1. V2WSi2 (P4/mbm): DFT-PBEsol average DOS within approximately ±0.4 eV of the Fermi level 0.798 states/eV per atom
2. aluminum antimonide (Cm), (010) facet, 8.0 Å film: DFT-PBEsol specific surface energy 0.27 J m⁻²
3. titanium arsenide (P2₁3): DFT (r2SCAN) average DOS within approximately ±0.4 eV of the Fermi level 0.474 states/eV per atom
4. Sr2MgAu4Ge3 (P-4m2), neutral O interstitial, 30-atom cell: HSE03 average DOS within approximately ±0.4 eV of the Fermi level 0.332 states/eV per atom
5. Sr2MnCu3As4 (P-4m2), P substituting for As (site 2 of 3), 1 in 16: DFT (r2SCAN) (remark: not the ground state) average DOS within approximately ±0.4 eV of the Fermi level 0.201 states/eV per atom, spin polarization P close to the Fermi level 17.33 %, total magnetization of the cell 19.36 μB, largest local spin magnetic moment μ_spin 4.253 μB
6. Mg₉In₂Al (P4/mmm), Ca-for-Mg substitution (CaMg) (site 1 of 4), 1 in 36: hybrid DFT (HSE06) substitution energy E_sub -0.02 eV
7. La₃YIn₄ (P4/mmm): r²SCAN+SOC average DOS within approximately ±0.4 eV of the Fermi level 0.614 states/eV per atom
8. Ta₅Nb₄Pt (P4/mmm), (101) facet, 9.6 Å film: vdW-DF-cx (remark: doubtful: it includes the strain energy of another functional's geometry) specific surface energy 3.09 J m⁻²
9. Pd₂Al (Pnma), (001) facet, 3.9 Å film: r²SCAN+rVV10 (remark: doubtful) average DOS within approximately ±0.2 eV of the Fermi level 0.437 states/eV per atom
10. SrSn₂Se₃ (P-3m1), neutral Sn monovacancy (VSn), 24-atom cell: DFT (r2SCAN) mean outward relaxation of the nearest neighbours around the defect 0.234 Å, maximum host-atom displacement 0.322 Å
11. CdHgTe2 (Pm), Al substituting for Hg (site 1 of 3), 1 in 6: SevenNet-0+D3(BJ) (machine-learned potential) substitution energy E_sub -0.55 eV
12. Cu2ZnBr4 (P-42m): BLYP elastic tensor component C33 31.90 GPa, elastic tensor component C44 15.75 GPa, Poisson's ratio (Hill) 0.331, polycrystalline longitudinal elastic wave velocity vl 2.902 km/s, polycrystalline transverse sound velocity 1.458 km/s, elastic Debye temperature θD 161.4 K
13. Heusler NbCo2Al (Fm-3m), Fe substituting for Co, 1 in 16: MACE-MPA-0 (machine-learned potential) substitution energy E_sub -0.07 eV
14. Li₄TeO₅ (P-1), F-for-O substitution (FO) (site 5 of 5), 1 in 20: hybrid DFT (HSE06) theoretical largest energy gap near the Fermi level 1.988 eV, theoretical gap between the highest occupied and lowest unoccupied levels 1.582 eV, total magnetization of the cell 1 μB, largest local spin magnetic moment μ_spin 0.204 μB
15. La₃TiSb₅ (P6₃/mcm), Hf-for-Ti substitution (HfTi), 1 in 4: DFT (r2SCAN) substitution energy E_sub -0.26 eV
16. Heusler FeCo₂Ga, Sn-for-Fe substitution (SnFe), 1 in 8: DFT-PBEsol average DOS within approximately ±0.4 eV of the Fermi level 0.487 states/eV per atom, spin polarization P close to the Fermi level -3.28 %, total magnetization of the cell 36.06 μB, largest local spin magnetic moment μ_spin 2.798 μB
17. BaGeN₂ (I-42d): DFT (r2SCAN) cell volume per atom 15.8 Å³/atom
18. Hf₂TiSe₂Te₄, neutral Hf monovacancy (VHf) in a sheet, 27-atom cell, from the pure elements: DFT-PBEsol defect formation enthalpy ΔHf 4.85 eV
19. Ir₈Cu (I4/mmm): HSEsol theoretical band gap 0.00 eV
20. Y₅Sn₃ (P6₃/mcm), Zn-for-Sn substitution (ZnSn), 1 in 12: r²SCAN+SOC (remark: doubtful: it includes the strain energy of another functional's geometry) substitution energy E_sub 1.81 eV
21. orthorhombic MgGeN2 (Pna21), Co substituting for Ge, 12.5% Co: DFT (LDA) theoretical gap between the highest occupied and lowest unoccupied levels 0.078 eV
22. Pt3In2 (P63/mmc), Cd substituting for In (site 2 of 3), 1 in 16: DFT (r2SCAN) (remark: doubtful) substitution energy E_sub 0.78 eV
23. ScInS₂, (11-20) film, about 7 Å thick (on the ordered crystal's own axes), with O for the outermost S: hybrid DFT (HSE06) ionization potential (IP) 4.76 eV
24. Pb4SnSe5 (Immm), (100) surface, 8.6 Å film: PET-OMat-S (machine-learned potential) specific surface energy 0.22 J m⁻²
25. La2Pd4AuSb3 (C222), Cu substituting for Pd (site 2 of 3), 1 in 12: hybrid DFT (HSE06) average DOS within approximately ±0.4 eV of the Fermi level 0.307 states/eV per atom
26. LaRh₂PtB (P4/mmm), neutral B monovacancy (VB), 30-atom cell: DFT (r2SCAN) average DOS within approximately ±0.4 eV of the Fermi level 0.512 states/eV per atom
27. Sc3RhCo2Ge3 (Amm2), (010) surface, 22.1 Å film: DFT (r2SCAN) average nearest-neighbor distance 2.527 Å, geometric slab thickness excluding atomic radii 20.97 Å, shortest nearest-neighbor distance 2.358 Å
28. TbGa₂ (P6/mmm): optPBE-vdW average DOS within approximately ±0.2 eV of the Fermi level 2.118 states/eV per atom, average band velocity magnitude at EF 1.331 10⁵ m/s, spin polarization P close to the Fermi level -78.77 %, largest local spin magnetic moment μ_spin 5.712 μB
29. Ca₃SiO (Imma), S-for-O substitution (SO), 1 in 6: hybrid DFT (HSE06) theoretical largest energy gap near the Fermi level 0.849 eV, theoretical gap between the highest occupied and lowest unoccupied levels 0.849 eV [lab value: undoped Ca3SiO (Imma): band gap = 0.87 eV (powder, diffuse reflectance)]
30. Ca₄CuNi₃Si₈ (C2/m): PET-OMat-S (machine-learned potential) formation energy -0.49 eV per atom
31. Ru₂CoAl₂ (I4/mmm), (001) facet, 21.1 Å film: DFT (r2SCAN) average DOS within approximately ±0.2 eV of the Fermi level 0.367 states/eV per atom, spin polarization P close to the Fermi level -18.18 %, largest local spin magnetic moment μ_spin 2.397 μB, local orbital moment on the most magnetic species 0.063 μB
32. HfMnIr₂Co₂Al₂ (P-4m2): AM05 average DOS within approximately ±0.4 eV of the Fermi level 0.340 states/eV per atom, spin polarization P close to the Fermi level 29.88 %, largest local spin magnetic moment μ_spin 3.079 μB